Simulation summary

- Au3AgZn4 (R-3m): GGA-PBEsol volume 15.3 Å³/atom
- Sr2SSe (P4/mmm): r²SCAN volume 29.3 Å³/atom
- WMo2S5Te (P3m1), +0.5% biaxial strain in the (0001) plane: r2SCAN+D3(BJ) volume 19.1 Å³/atom
- rhombohedral potassium lithium arsenide KLi2As (R-3m): r²SCAN volume 23.5 Å³/atom
- orthorhombic Cs4Na2Li2TeSe3 (Fmm2): PET-OMat-S (machine-learned potential) volume 34.3 Å³/atom
- trigonal francium rubidium bromide FrRb2Br3 (P-3m1): r²SCAN volume 44.8 Å³/atom
- MgCuP (P4/nmm): PET-MAD-S 1.6 (machine-learned potential) volume 14.9 Å³/atom
- cubic boron arsenide (F-43m), at 12 GPa: r2SCAN+D4 volume 12.6 Å³/atom; vs observed: BAs (F-43m) at ambient pressure: volume 13.63 Å³/atom (diffraction)
- monoclinic Au2Al2SSe3 (C2): PET-OMAD-S (machine-learned potential) volume 22.3 Å³/atom
- Zn5S2SeTe2 (Cm), -2% biaxial strain in the (001) plane: SevenNet-0 (machine-learned potential) volume 24.0 Å³/atom
- Ba2GaNbO6 (Fm-3m): GGA-PBEsol volume 12.9 Å³/atom
- hexagonal mercury zinc sulfide HgZn2S3 (P6_3mc): Stillinger-Weber (force field) volume 21.5 Å³/atom
- Ru2IrNi2Al5 (P4mm), +1.5% uniaxial strain along [100]: PET-OMat-S (machine-learned potential) volume 13.1 Å³/atom
- monoclinic ScSb3Se3Te3 (Pm): BEEF-vdW volume 31.9 Å³/atom
- tetragonal Zr3Au2In intermetallic (P4/mmm): HSE volume 20.3 Å³/atom
- monoclinic aluminum titanium oxide Al4TiO8 (C2/m): SevenNet-0 (machine-learned potential) volume 10.5 Å³/atom
- tetragonal Sr2Mn2OTe2F2 (I4/mmm), -1.5% uniaxial strain along [110]: r2SCAN+rVV10 volume 19.8 Å³/atom
- monoclinic cesium potassium gold phosphide CsKAuP (P2_1/m), at 2 GPa: r²SCAN volume 29.4 Å³/atom
- CaAu2In (I4/mmm): HSE volume 21.5 Å³/atom
- LiSbSe2 (R-3m): PET-OMat-S+D3(BJ) (machine-learned potential) volume 22.1 Å³/atom
- tetragonal MgCu2SiS4 (I-42m), +1.5% biaxial strain in the (001) plane: PET-OMat-S (machine-learned potential) volume 19.1 Å³/atom; vs observed: unstrained MgCu2SiS4 (Pmn21): volume 18.83 Å³/atom (293 K, diffraction)
- Ga3Al2Sb5 (I-4m2): PET-OMat-S (machine-learned potential) volume 30.1 Å³/atom
- Pt2Mo-type VNi2 (Immm), +0.8% biaxial strain in the (010) plane: HSE12s volume 10.9 Å³/atom; vs observed: unstrained VNi2 (Immm): volume 11.57 Å³/atom (diffraction)
- orthorhombic Sr4SeS3 (Cmmm): HISS+SOC volume 28.1 Å³/atom